Computed values

r²SCAN gives Cm3SbO7 [Cmcm] an electrons per atom (filled shells, Sb 5p) of 1.1, a band centre from the valence band top (filled shells, Sb 5p) of -5.55 eV, an electrons per atom (filled shells, O 2p) of 4.9 and a band centre from the valence band top (filled shells, O 2p) of -3.18 eV. r²SCAN shifted to the HSE06 gap gives Zn4NiSe5 [P1] a computed onset above band gap of 0.18 eV, an onset of direct absorption at 10 per μm of 2.51 eV, a direct absorption at 589 nm of 3.1 per μm and an efficiency of an ideal solar cell 0.5 μm thick by direct absorption of 19.7 %. r²SCAN predicts that cubic intermetallic TiFe2Rh [F-43m, #216] has an interband ε2 (3 eV) of 20 and an interband ε2 (5 eV) of 8.4. r²SCAN gives Sr2PdAl3 [R-3m] a width of hyperbolic range of 0.00 eV and a mean interband ε2 from 800 to 2500 nm of 34. In the lab, PtCu3 (Pm-3m) shows a formation enthalpy of -43.2 kJ/mol. r²SCAN gives tetragonal intermetallic PtCu3 [I4/mmm, #139] a formation energy of -0.1 eV/atom. r²SCAN gives triclinic intermetallic Ni3Pd2Pt [P-1, #2] a magnetisation of 0.53 T and a spin polarisation at Fermi level of -68 %. HSE06 gives monoclinic tetrafluorodiborane [P21/c, #14] a computed least direct gap of 6.66 eV and a computed band gap with spin-orbit coupling of 6.52 eV. r²SCAN+U gives triclinic rubidium bismuth plutonium oxide (Rb4BiPu3O12) [P-1, #2] a volume of 17 Å³/atom. r²SCAN+rVV10 predicts that trigonal AlSiS3 [P-31m, #162] has an electron mass (in the ab plane) of 0.39 m_e and an electron mass (along c) of 0.59 m_e. r²SCAN predicts that rhombohedral intermetallic BaPd2Au [R-3m, #166] has a states at the Fermi level of 0.31 per eV per atom. r²SCAN gives orthorhombic intermetallic Ca2NiPtZn [Imm2, #44] a computed band gap of 0.0 eV. r²SCAN predicts that monoclinic magnesium zirconium sulfide (MgZrS3) [P21/m, #11] has an electron mass (along b) of 0.32 m_e, an electron mass (at 12° from [10−1]) of 2.6 m_e and an electron mass (at 7° from [101]) of 4.1 m_e. r²SCAN gives orthorhombic pentasodium aluminate [Pbca, #61] a mean Bader basin volume (Na) of 9.0 Å³, a mean Bader basin volume (Al) of 3.6 Å³ and a mean Bader basin volume (O) of 20.8 Å³. r²SCAN gives FeAs [P63/mmc] an electrons per atom (filled shells, Fe 3d) of 6.7, a band centre from the Fermi level (filled shells, Fe 3d) of -2.90 eV, an electrons per atom (filled shells, As 4s) of 1.7, a band centre from the Fermi level (filled shells, As 4s) of -11.78 eV, an electrons per atom (filled shells, As 4p) of 3.7 and a band centre from the Fermi level (filled shells, As 4p) of -4.13 eV. r²SCAN gives BaIr2Ga2 [I4/mmm] a mean Bader charge (Ba) of 1.31 e, a mean Bader charge (Ir) of -0.93 e and a mean Bader charge (Ga) of 0.28 e. r²SCAN gives Ca3IrIn3Ge2 [P-62m] a states at the Fermi level per eV per atom of its element (Ca 3d) of 0.47, a states at the Fermi level per eV per atom of its element (Ir 5d) of 0.72, a states at the Fermi level per eV per atom of its element (In 5s) of 0.081, a states at the Fermi level per eV per atom of its element (In 5p) of 0.64, a states at the Fermi level per eV per atom of its element (Ge 4s) of 0.020 and a states at the Fermi level per eV per atom of its element (Ge 4p) of 0.57.